Simulation summary

sodium-doped SnS with a dopant concentration of 10^18.6 cm⁻³, grown at 400 °C and anion share 1 by our DFT code (r²SCAN) (remark: in holes, at the solubility limit) → log10 of the doping limit per cm³ 20.31
NaAlF4 [C2] by r²SCAN → volume 14 Å³ per atom; vs experiment: NaAlF4 (Cmcm): volume = 11.86 Å³/atom (293 K, diffraction)
CdTe:As (50% ZnTe, [As] = 10^17.3 cm⁻³, growth temperature 600 °C, anion share 0.1) by our DFT code (r²SCAN) (remark: an upper limit) → log10 of the compensating charge per cm³ 12
PdHg2 [P4/mmm] by r²SCAN → formation energy -0.2 eV per atom
niobium-doped MoS2 with a dopant concentration of 10^19.5 cm⁻³, annealed at 425 °C after growth at 1000 °C, an anion share of 0.3 and a hydrogen partial pressure of 10^−3.5 bar by VASP (PBEsol) (remark: hydrogen from H2 or its compound with the anion, whichever gives it the lower chemical potential) → log10 of the holes per cm³ 19.04, supersaturation -0.627 eV
Ba2MnTeO6 [No. 225] by r²SCAN+U → largest atomic moment 4.22 μB, magnetisation 0.00 T, lead of parallel spins over the best other order -31 meV per magnetic atom; vs experiment: ordered moment = 4.34 μB (for Mn, 2.1 K, neutron powder diffraction)
AlN doped with strontium by VASP (PBE+U) → level above the valence edge 1.495 eV, log10 of the hole capture coefficient -9.81 cm³/s, luminescence energy 3.49 eV, radiative electron capture coefficient 0.163 10⁻¹³ cm³/s
CsNaS [No. 129] by HSE06 → theoretical band gap 3.6 eV
BiZnO2Cl [No. 11] by r²SCAN+D4 → formation energy -1.3 eV per atom
solid solution of 10 mol% CdTe in ZnTe, P-doped at a level of 10^17.05 cm⁻³, grown under hydrogen (10^0 bar, 1000 °C, anion share 0) and thermally annealed at 400 °C by our DFT code (r²SCAN) (remark: in holes, at the solubility limit) → log10 of the doping limit per cm³ 20.31
TiNbIr6 [No. 123] by r²SCAN → magnetic moment 0.0 μB per atom
arsenic-doped ZnTe with a dopant concentration of 10^17.9 cm⁻³, grown at 700 °C and anion share 0.5 by HSE (33% exact exchange) defect energies in mass action → log10 of the holes per cm³ 17.76, log10 of the compensating charge per cm³ 12.16, supersaturation -0.307 eV
Zn3ScAlO6 [R3m] by r²SCAN+rVV10 → formation energy -2.5 eV per atom
beryllium-doped GaSb with a dopant concentration of 10^18.87 cm⁻³, grown at 400 °C and anion share 0.8 by VASP (PBEsol with hybrid band edges) (remark: in holes, at the solubility limit) → log10 of the doping limit per cm³ 19.50
YTa6Ru3 [No. 123], (001) slab by r²SCAN → surface energy 1.8 J/m²
F–Si–CH2–Si(NH)–F dimer under −1% strain by VASP (PBE, half hole) → N 1s shift -0.89 eV, Si 2p shift of the left atom 1.41 eV
Y2MgGa2 [No. 127], (100) slab by PBE → work function 3.6 eV
Sr3Sc2O6 [No. 167], ion: H, by: interstitial by the learned potential PET-MAD (on structures that it relaxed and DFT didn't) → migration barrier for interstitial H, by a learned potential 0.42 eV
LuIr2B2 [Fddd], (111) surface by RPBE → adsorption energy of O by RPBE -1.49 eV
K2NiF4-type Sr2FeO4 by r²SCAN → formation energy -2.5 eV per atom
SrCa2Sb2 [P-3m1] by DD-RSH-CAM with spin-orbit coupling → theoretical excess of the least direct gap over the band gap by DD-RSH-CAM 0.63 eV
SnF6-pillared Ni(pyrazine)2 framework at a strain of +0.5% by our DFT code (rVV10) → free diameter at the neck 3.06 Å, binding of CO2 67.9 kJ/mol, binding of C2H2 67.1 kJ/mol, binding of Xe 48.4 kJ/mol
La4In [No. 87], (101) slab by r²SCAN+rVV10 → surface energy 1.1 J/m²
Sb solute in (001)-oriented Si (+1% strain) in contact with H at Δμ = −0.4 eV by our DFT code (LDA) → surface energy 0.709 J/m², clearing potential -1.06 eV, mean surface stress 0.514 N/m, distance to a phase boundary 0.19 eV, segregation energy -1.07 eV